Calculated properties

According to PBEsol, Sn3SiO8 (R-3) has an enthalpy of formation of -1.81 eV atom⁻¹. At the PBEsol level, Fe2PtPd (P4/mmm) (remark: doubtful: it includes the strain energy of another functional's geometry) shows an enthalpy of formation of -0.12 eV atom⁻¹. According to PET-MAD-S 1.6 (machine-learned potential), ZrSi₂CGe₂ (P3m1) has an enthalpy of formation of 0.19 eV atom⁻¹. At the rev-vdW-DF2 level, Al2B4N5Sb (Cm) (remark: doubtful: the cells may differ in a second way, such as a distortion that only some of them made, so their differences needn't come from the stated change) shows an enthalpy of formation of -0.54 eV atom⁻¹. At the PBE+rVV10L level, stannite Cu2HgGeS4 (I-42m) (remark: doubtful: it includes the strain energy of another functional's geometry) shows an enthalpy of formation of -0.33 eV atom⁻¹. At the revPBE+D3(BJ) level, RbAgO (P4/nmm) shows an enthalpy of formation of -0.20 eV atom⁻¹. According to PBEsol, rocksalt hafnium(III) nitride (Fm3̄m) has an enthalpy of formation of -1.95 eV atom⁻¹. In experiments on it, the formation enthalpy is -373.6 kJ/mol (298 K, Kubaschewski thermochemical tables). According to PBEsol, Sr₂YInSe₅ (Cmc2₁) has an enthalpy of formation of -1.61 eV atom⁻¹. At the PET-MAD-S 1.6 (machine-learned potential) level, GeBiSbSe₄ (I4̄m2) shows an enthalpy of formation of -0.17 eV atom⁻¹. At the PBE level, half-Heusler MgAuSn shows an enthalpy of formation of -0.46 eV atom⁻¹. At the PBE level, ScYBiAlO₆ (R3) shows an enthalpy of formation of -2.68 eV atom⁻¹. According to PBE, HfSi₂C₂Sn (Imm2) has an enthalpy of formation of 0.05 eV atom⁻¹. At the LDA level, zincblende carborundum (remark: doubtful: it includes the strain energy of another functional's geometry) shows an enthalpy of formation of -0.27 eV atom⁻¹. Experiment gives it a formation enthalpy of -65.3 kJ/mol (cubic, beta, 298.15 K). At the PBE+D3 level, Ba₃Ge₂ (P4₃2₁2) (remark: doubtful: it includes the strain energy of another functional's geometry) shows an enthalpy of formation of -0.65 eV atom⁻¹. According to PBE, V₄Si₃Sb₅ (P4̄m2) has an enthalpy of formation of -0.13 eV atom⁻¹. According to PBEsol, SrHgAsBr (Pmm2) has an enthalpy of formation of -0.92 eV atom⁻¹. At the rSCAN level, niobium monophosphide (Fm3̄m) (remark: doubtful: it includes the strain energy of another functional's geometry) shows an enthalpy of formation of -0.72 eV atom⁻¹. At the r²SCAN level, B₂NP (R3m) shows an enthalpy of formation of -0.34 eV atom⁻¹. At the MACE-MPA-0 (machine-learned potential) level, diphosphorus pentaselenide (Fdd2) shows an enthalpy of formation of 0.06 eV atom⁻¹. According to PBE, SrCaHf₂O₆ (Amm2) has an enthalpy of formation of -3.35 eV atom⁻¹. At the LDA level, SbB₅N₆ (Cm) (remark: doubtful: it includes the strain energy of another functional's geometry) shows an enthalpy of formation of -1.27 eV atom⁻¹. According to PET-OMAD-S (machine-learned potential), an ultrathin sheet of GeSSe has an enthalpy of formation of -0.22 eV atom⁻¹. At the r²SCAN level, Fe₅NiTe₆ (P3̄m1) (remark: doubtful: it includes the strain energy of another functional's geometry) shows an enthalpy of formation of 0.08 eV atom⁻¹. According to BLYP, Hf8C3N3 (Cm) (Cm order with 67% unlike pairs) (remark: doubtful: it includes the strain energy of another functional's geometry) has an enthalpy of formation of -1.15 eV atom⁻¹. According to r²SCAN, Hf₂ZrCN₂ (C2/m) (C2/m-ordered) (remark: doubtful: it includes the strain energy of another functional's geometry) has an enthalpy of formation of -1.77 eV atom⁻¹. According to MACE-MPA-0 (machine-learned potential), Hf₂NbCr₂N₅ (R3m) has an enthalpy of formation of -1.09 eV atom⁻¹. At the PBEsol level, SbVO₄ (I4̄m2) (remark: not the ground state) shows an enthalpy of formation of -1.76 eV atom⁻¹. At the MACE-MPA-0 (machine-learned potential) level, ErNbS₄ (I4̄m2) shows an enthalpy of formation of -1.18 eV atom⁻¹. At the PBEsol level, Al₅P₃As₂ (R3m) shows an enthalpy of formation of -0.51 eV atom⁻¹. According to AM05, gamma-dimagnesium silicate (remark: doubtful: it includes the strain energy of another functional's geometry) has an enthalpy of formation of -2.72 eV atom⁻¹. When it is measured, the formation enthalpy is -2130 kJ/mol, or -3.15 eV/atom (298.15 K). At the rev-vdW-DF2 level, WMoN3F3 (Cm) shows an enthalpy of formation of -1.12 eV atom⁻¹. At the PET-OMAD-S (machine-learned potential) level, In4AlPSb4 (P4mm) shows an enthalpy of formation of 0.10 eV atom⁻¹.